DFT results

Sn₅Si₇ (Cm) | r2SCAN | volume: 26 Å³/atom
InSb (P6₃/mmc) | PBEsol | volume: 28 Å³/atom; vs observed: InSb (F-43m): volume 33.98 Å³/atom (diffraction)